Computed values

| compound | space group | case | functional | remark | result | experimental value |
|---|---|---|---|---|---|---|
| HfTiGe2O8 | No. 47 | S-on-O substitution (next to 1 Ge and 2 Ti), with 12.5% sulfur | HSE12+SOC | - | theoretical widest DOS gap near the Fermi level E_F 1.159 eV; theoretical highest occupied to lowest unoccupied eigenvalue gap 1.159 eV | - |
| Mg3CdZn2Te6 | No. 1 | - | HSE06 | - | theoretical widest DOS gap near the Fermi level E_F 2.323 eV; theoretical highest occupied to lowest unoccupied eigenvalue gap 2.323 eV | - |
| 2H-WS2 | P63/mmc | neutral S interstitial, 24-atom cell | r2SCAN+D3(BJ) | doubtful: the cells may differ in a second way, such as a distortion that only some of them made, so their differences needn't come from the stated change | theoretical widest DOS gap near the Fermi level E_F 0.913 eV; theoretical highest occupied to lowest unoccupied eigenvalue gap 0.913 eV | WS2 (layered van der Waals crystal, P63/mmc): band gap 1.4 eV (300 K, ionic liquid-gated ambipolar transistor transfer curves) |
| Ga7AlAsSb7 | No. 160 | neutral antisite Sb on the Ga sublattice (site 6 of 7), cell size N_atoms = 48 | M11 | - | theoretical widest DOS gap near the Fermi level E_F 0.464 eV; theoretical highest occupied to lowest unoccupied eigenvalue gap 0.000 eV | - |
| β-bismuth niobate | - | Pt-on-Nb substitution (site 1 of 2), 1/4 substitution | PBEsol | - | theoretical widest DOS gap near the Fermi level E_F 1.454 eV; theoretical highest occupied to lowest unoccupied eigenvalue gap 0.000 eV | BiNbO4 (P-1): optical gap 3.36 eV (at an unstated temperature, by diffuse reflectance, on a polycrystal) |
| aluminum arsenate (AlAsO4) | No. 4 | - | HSE06 | - | theoretical widest DOS gap near the Fermi level E_F 6.291 eV; theoretical highest occupied to lowest unoccupied eigenvalue gap 6.291 eV | - |
| Sn2Ge2Se3Te | No. 6 | - | r2SCAN+rVV10 | - | theoretical widest DOS gap near the Fermi level E_F 0.856 eV; theoretical highest occupied to lowest unoccupied eigenvalue gap 0.856 eV | - |
| In4AlP4As | I-4m2 | Si substituting for Al, 1 in 5 | HSE06 | - | theoretical widest DOS gap near the Fermi level E_F 1.350 eV; theoretical highest occupied to lowest unoccupied eigenvalue gap 0.000 eV | - |
| YSc2InN4 | No. 10 | - | HSE06 | - | theoretical widest DOS gap near the Fermi level E_F 1.868 eV; theoretical highest occupied to lowest unoccupied eigenvalue gap 1.868 eV | - |
| In4P3As | No. 25 | - | r2SCAN | - | theoretical widest DOS gap near the Fermi level E_F 0.748 eV; theoretical highest occupied to lowest unoccupied eigenvalue gap 0.748 eV | - |
| Zr3GeO8 | No. 121 | As-on-Ge substitution, 1/4 substitution | r2SCAN | - | theoretical widest DOS gap near the Fermi level E_F 2.691 eV; theoretical highest occupied to lowest unoccupied eigenvalue gap 0.440 eV | - |
| CaSnO3 | R-3 | Pb substituting for Sn, 1 in 8 | r2SCAN | - | theoretical widest DOS gap near the Fermi level E_F 3.169 eV; theoretical highest occupied to lowest unoccupied eigenvalue gap 3.169 eV | undoped CaSnO3 (R-3): band gap 4.4 eV (powder, optical absorption) |
| Rb2PdN2O4Cl2 | No. 64 | S-on-O substitution, 1/16 substitution | DD-PBE0 | - | theoretical widest DOS gap near the Fermi level E_F 4.864 eV; theoretical highest occupied to lowest unoccupied eigenvalue gap 4.864 eV | - |
| ScAg2GaS4 | I-4 | - | r2SCANh | - | theoretical widest DOS gap near the Fermi level E_F 2.819 eV; theoretical highest occupied to lowest unoccupied eigenvalue gap 2.819 eV | - |
| MnCr2S4 | P-1 | - | v2-sregTM | - | theoretical widest DOS gap near the Fermi level E_F 0.503 eV; theoretical highest occupied to lowest unoccupied eigenvalue gap 0.503 eV | - |
| copper germanium selenide (Cu2GeSe3) | No. 36 | Cl-on-Se substitution (next to 3 Cu and 1 Ge), 1/18 substitution | HSE06 | - | theoretical widest DOS gap near the Fermi level E_F 0.713 eV; theoretical highest occupied to lowest unoccupied eigenvalue gap 0.000 eV | undoped Cu2GeSe3 (Imm2): band gap 0.78 eV (direct) |
| barium titanate (BaTiO3) | No. 38 | Rb-on-Ba substitution, 1/8 substitution | r2SCAN | - | theoretical widest DOS gap near the Fermi level E_F 2.716 eV; theoretical highest occupied to lowest unoccupied eigenvalue gap 0.000 eV | BaTiO3 (P4mm): band gap 3.3 eV (n-type) |
| Cd3Ga2HfO8 | No. 8 | neutral vacant O site (site 4 of 8), cell size N_atoms = 28 | HSE12 | - | theoretical widest DOS gap near the Fermi level E_F 2.822 eV; theoretical highest occupied to lowest unoccupied eigenvalue gap 2.822 eV | - |
| In4GaN5 | No. 44 | neutral vacant N site (next to 4 In), cell size N_atoms = 30 | PBEsol | - | theoretical widest DOS gap near the Fermi level E_F 0.940 eV; theoretical highest occupied to lowest unoccupied eigenvalue gap 0.000 eV | Ga0.2In0.8N (alloy, P63mc): band gap 0.98 eV (film, 10 K, photoluminescence) |
| Rb4KF5 | No. 71 | neutral vacant F site (site 1 of 3), cell size N_atoms = 30 | HSE06 | - | theoretical widest DOS gap near the Fermi level E_F 6.015 eV; theoretical highest occupied to lowest unoccupied eigenvalue gap 0.671 eV; total spin moment m_s of the cell 1 Bohr magnetons; largest local spin magnetic moment μ_spin 0.021 Bohr magnetons | - |
| YScInN3 | No. 5 | Ti-on-In substitution (site 1 of 2), 1/6 substitution | LDA | - | theoretical widest DOS gap near the Fermi level E_F 1.011 eV; theoretical highest occupied to lowest unoccupied eigenvalue gap 0.000 eV | - |
| beta-silicon nitride | - | - | r2SCAN+rVV10 | - | theoretical widest DOS gap near the Fermi level E_F 4.948 eV; theoretical highest occupied to lowest unoccupied eigenvalue gap 4.948 eV | Si3N4 (amorphous): band gap 5.0 eV (approximate value) |
| SrP4 | P-1 | Ca substituting for Sr, 1 in 6 | HSE06 | - | theoretical widest DOS gap near the Fermi level E_F 0.946 eV; theoretical highest occupied to lowest unoccupied eigenvalue gap 0.946 eV | - |
| Rb2NaCrCl6 | Fm-3m | Ti substituting for Cr, 1 in 4 | PBEsol | - | theoretical widest DOS gap near the Fermi level E_F 1.416 eV; theoretical highest occupied to lowest unoccupied eigenvalue gap 0.000 eV | - |